We ran HSE06+D3(BJ) on Sn3ZrS7Te (space group P3m1) and found that its theoretical bandgap is 0.00 eV.
We ran M06 on Mg2ZnO3 (space group P-6m2) and found that its theoretical bandgap is 4.43 eV.
When HfPd2Cu (space group I4/mmm) is calculated with r2SCAN+SOC, the theoretical bandgap is 0.00 eV.
We ran HSE06 on AlInP2 (space group Cm) and found that its theoretical bandgap is 2.37 eV. In the lab, Al0.5In0.5P (alloy, F-43m) shows a smallest direct gap of 2.61 eV (film, 6e+17 carriers per cm³, p-type cladding layer in laser structure, photoreflectance).
When ZnSiN2 (space group P3m1) (at 9 GPa) is calculated with r2SCAN0, the theoretical bandgap is 3.32 eV.
When ZnPb4S2Te3 (space group R3m) is calculated with SCAN+rVV10, the theoretical bandgap is 0.42 eV.
When In3Ga2P3As2 (space group Imm2) (+1% biaxial strain in the (001) plane) is calculated with PBEsol, the theoretical bandgap is 0.31 eV.
When GeSc2STe3 (space group R3m) (+0.5% biaxial strain in the (0001) plane) is calculated with r2SCAN+rVV10, the theoretical bandgap is 0.00 eV.
We ran r2SCAN+rVV10 on Al5C3N (space group P63mc) (+1% biaxial strain in the (0001) plane) and found that its theoretical bandgap is 1.13 eV. Measurements on unstrained Al5C3N (alloy, P63/mmc) find a band gap of 2.2 eV.
We ran HSE06 on PbZn3S4 (space group I-42m) and found that its theoretical bandgap is 2.16 eV.
When AuSeH (space group P-1) is calculated with HSE06, the theoretical bandgap is 0.00 eV.
We ran HSE06 on In2Al2AsP3 (space group P3m1) and found that its theoretical bandgap is 1.73 eV.
When Li3Ga (space group Fm-3m) is calculated with r2SCAN, the theoretical bandgap is 0.00 eV.
When CdAs2 (space group I4_122) is calculated with r2SCAN, the theoretical bandgap is 0.67 eV. In the lab, it shows a band gap of 1.0 eV (tetragonal).
When In3P2As (space group I-4m2) is calculated with Hartree-Fock, the theoretical bandgap is 6.49 eV.
When Cs2KInBr4 (space group P2/m) (at 3 GPa) is calculated with rSCAN, the theoretical bandgap is 3.01 eV.
We ran DD-RSH-CAM on Mg3CdZn2Se6 (space group P1) and found that its theoretical bandgap is 3.43 eV.
When Ca6ZrS8 (space group Fm-3m) is calculated with DD-RSH-CAM, the theoretical bandgap is 3.85 eV.
When HfNbCGa (space group P6_3mc) is calculated with HISS, the theoretical bandgap is 0.00 eV.
We ran PBEsol on TiAu2Zn (space group P4/mmm) and found that its theoretical bandgap is 0.00 eV.
We ran HSE06 on CaNi3In2 (space group P6/mmm) and found that its theoretical bandgap is 0.00 eV.
When 211 MAX phase V2AlC (-1.5% biaxial strain in the (10-10) plane) is calculated with HISS, the theoretical bandgap is 0.00 eV. Measurements on unstrained V2AlC (MAX phase, P63/mmc) find a band gap of 0 eV (a metal, no gap).
When Ga4AlN5 (space group I-4m2) is calculated with HSE06, the theoretical bandgap is 3.41 eV. Measurements on Al0.2Ga0.8N (alloy, P63mc) find an optical gap of 3.88 eV (film, n-type, on sapphire, from transmission cut-off near 320 nm, nominal composition, optical transmission).
We ran HSE06 on HfZr2In9 (space group Fmmm) and found that its theoretical bandgap is 0.00 eV.
We ran OFR2 on Sc4MoAl3 (space group I4/mmm) and found that its theoretical bandgap is 0.00 eV.
When Ta3Nb5Au2 (space group Amm2) (at 4 GPa) is calculated with PBEsol, the theoretical bandgap is 0.00 eV.
We ran r2SCAN on Mo2SSeTe2 (space group P3m1) and found that its theoretical bandgap is 0.20 eV.
When MgRuGa (space group Pmmm) (+2.4% biaxial strain in the (100) plane, other dimensions held) is calculated with HSE06, the theoretical bandgap is 0.00 eV.
We ran HSE06 on ScAuZn2 (space group I4/mmm) (on the lattice of ScIrZn2) and found that its theoretical bandgap is 0.00 eV.
We ran PBEsol on AcRhH6 (space group R-3m) and found that its theoretical bandgap is 2.12 eV.
We ran mBEEF on NiCu4 (space group I4/m) and found that its theoretical bandgap is 0.00 eV. Experimentally, Cu0.8Ni0.2 (alloy) has a band gap of 0 eV (metallic, no gap).
When RaInO6I (space group P312) (on the lattice of RaAlO6I) is calculated with HSE06, the theoretical bandgap is 4.63 eV.